{"compound": "GeTe₂", "space_group": "P4₁2₁2, tetragonal", "method": "HSE06 hybrid DFT", "remark": "without LO-TO splitting", "ω_max(Γ) [1/cm]": 256}
{"compound": "AlIrMgZr", "space_group": "F4̄3m, cubic", "method": "PET-OMAD-S (machine-learned potential)", "remark": "without LO-TO splitting", "ω_max(Γ) [1/cm]": 325}
{"compound": "As2TlO4F", "space_group": "C2/m", "method": "r2SCAN meta-GGA", "remark": "doubtful: it relaxed to a cell whose proportions differ from the given one's by over 8%; without LO-TO splitting", "ω_max(Γ) [1/cm]": 667}
{"compound": "AgAl₃Ca₃Sn₂", "space_group": "P6̄2m, hexagonal", "method": "DFT (PBEsol)", "remark": "without LO-TO splitting", "ω_max(Γ) [1/cm]": 286}
{"compound": "Zr2MoS6", "space_group": "C2/m", "method": "r2SCAN+rVV10", "remark": "doubtful: the cells may be in different spin or electronic states, so their differences needn't come from the stated change; without LO-TO splitting", "ω_max(Γ) [1/cm]": 341}
{"compound": "Mo3B4", "space_group": "Immm", "method": "PET-OMat-S (machine-learned potential)", "remark": "without LO-TO splitting", "ω_max(Γ) [1/cm]": 750}
{"compound": "H₅KMgNa₂", "space_group": "Immm, orthorhombic", "method": "PET-OMat-S (machine-learned potential)", "remark": "without LO-TO splitting", "ω_max(Γ) [1/cm]": 1363}
{"compound": "S₈Tl₂Zn₅", "space_group": "I4̄m2, tetragonal", "method": "PET-OMat-S (machine-learned potential)", "remark": "without LO-TO splitting", "ω_max(Γ) [1/cm]": 305}
{"compound": "Al₂O₄Zn", "space_group": "Imma, orthorhombic", "method": "r2SCAN meta-GGA", "remark": "without LO-TO splitting", "ω_max(Γ) [1/cm]": 762, "measured": "Al2O4Zn (Fd-3m): highest zone-centre phonon = 758 cm⁻¹ (single crystal, Raman)"}
{"compound": "LiSrTlCl6", "space_group": "P312", "method": "r2SCAN meta-GGA", "remark": "without LO-TO splitting", "ω_max(Γ) [1/cm]": 233}
{"compound": "In2S3", "space_group": "C2/m", "system": "+3% biaxial strain in the (001) plane, other dimensions held", "method": "DFT (PBEsol)", "remark": "without LO-TO splitting", "ω_max(Γ) [1/cm]": 293, "measured": "unstrained In2S3 (beta, I41/amd): highest zone-centre phonon = 368 cm⁻¹ (300 K, Raman)"}
{"compound": "GaInLi₂S₄", "space_group": "I4̄, tetragonal", "method": "MACE-MPA-0 (machine-learned potential)", "remark": "without LO-TO splitting", "ω_max(Γ) [1/cm]": 369}
{"compound": "VCoGe", "space_group": "P63/mmc", "system": "-1.6% biaxial strain in the (0001) plane", "method": "PET-OMAD-S (machine-learned potential)", "remark": "without LO-TO splitting", "ω_max(Γ) [1/cm]": 325}
{"compound": "NbRhZn", "space_group": "I4mm", "method": "PET-OMat-S (machine-learned potential)", "remark": "without LO-TO splitting", "ω_max(Γ) [1/cm]": 231}
{"compound": "Cu₃Ti", "space_group": "Pmmn, orthorhombic", "system": "-1% uniaxial strain along [010]", "method": "r2SCAN meta-GGA", "remark": "without LO-TO splitting", "ω_max(Γ) [1/cm]": 277}
{"compound": "Co2PbGe2", "space_group": "P-3m1", "method": "r2SCAN meta-GGA", "remark": "without LO-TO splitting", "ω_max(Γ) [1/cm]": 317}
{"compound": "Al6NP4As", "space_group": "P3m1", "method": "PET-OMAD-S (machine-learned potential)", "remark": "without LO-TO splitting", "ω_max(Γ) [1/cm]": 683}
{"compound": "delafossite ScCuO2", "space_group": "R-3m", "method": "N12", "remark": "without LO-TO splitting", "ω_max(Γ) [1/cm]": 700}
{"compound": "H₄SeY₂", "space_group": "R3̄m, rhombohedral", "method": "HSE06 hybrid DFT", "remark": "without LO-TO splitting", "ω_max(Γ) [1/cm]": 1230}
{"compound": "Al₈PdTi₂", "space_group": "P4/mmm, tetragonal", "method": "DFT (PBEsol)", "remark": "without LO-TO splitting", "ω_max(Γ) [1/cm]": 351}
{"compound": "Sn4CdS3Se2", "space_group": "I4mm", "method": "DFT (PBEsol)", "remark": "without LO-TO splitting", "ω_max(Γ) [1/cm]": 200}
{"compound": "MgNZr₃", "space_group": "Pmmm, orthorhombic", "system": "-3.6% uniaxial strain along [100]", "method": "r2SCAN meta-GGA", "remark": "without LO-TO splitting", "ω_max(Γ) [1/cm]": 599}
{"compound": "Mo₃Se₂SnTe₆", "space_group": "P3m1, trigonal", "method": "rVV10", "remark": "without LO-TO splitting", "ω_max(Γ) [1/cm]": 285}
{"compound": "Al₂As₂InN", "space_group": "Imm2, orthorhombic", "system": "-1.5% biaxial strain in the (100) plane", "method": "r2SCAN meta-GGA", "remark": "without LO-TO splitting", "ω_max(Γ) [1/cm]": 746}
{"compound": "HfLiRhSi", "space_group": "F4̄3m, cubic", "method": "PET-MAD-S 1.6 (machine-learned potential)", "remark": "without LO-TO splitting", "ω_max(Γ) [1/cm]": 402}
{"compound": "Ge₂Pt", "space_group": "Fm3̄m, cubic", "system": "on the lattice of PtSn2", "method": "BEEF-vdW", "remark": "without LO-TO splitting", "ω_max(Γ) [1/cm]": 66}
{"compound": "BaLi₂Se₂SnTe₂", "space_group": "Fmm2, orthorhombic", "method": "PET-OMat-S (machine-learned potential)", "remark": "without LO-TO splitting", "ω_max(Γ) [1/cm]": 326}
{"compound": "In₂O₃", "space_group": "Pbcn, orthorhombic", "system": "+4.5% biaxial strain in the (001) plane", "method": "r2SCAN+D3(BJ)-ATM", "remark": "without LO-TO splitting", "ω_max(Γ) [1/cm]": 623, "measured": "In2O3 (Ia-3): highest zone-centre phonon = 636 cm⁻¹ (at 10 K, by Raman spectroscopy, on a single crystal)"}
{"compound": "SSe₂TeZn₄", "space_group": "P4̄m2, tetragonal", "method": "DFT (PBEsol)", "remark": "without LO-TO splitting", "ω_max(Γ) [1/cm]": 285}
{"compound": "Ca3AsFBr2", "space_group": "P4/mmm", "method": "r2SCAN meta-GGA", "remark": "without LO-TO splitting", "ω_max(Γ) [1/cm]": 267}
{"compound": "CdPb₂SnTe₄", "space_group": "P4mm, tetragonal", "system": "-2.4% biaxial strain in the (110) plane, other dimensions held", "method": "PET-OMAD-S (machine-learned potential)", "remark": "without LO-TO splitting", "ω_max(Γ) [1/cm]": 132}
{"compound": "CsLaSe₂", "space_group": "R3̄m, rhombohedral", "method": "DFT (PBEsol)", "remark": "without LO-TO splitting", "ω_max(Γ) [1/cm]": 161}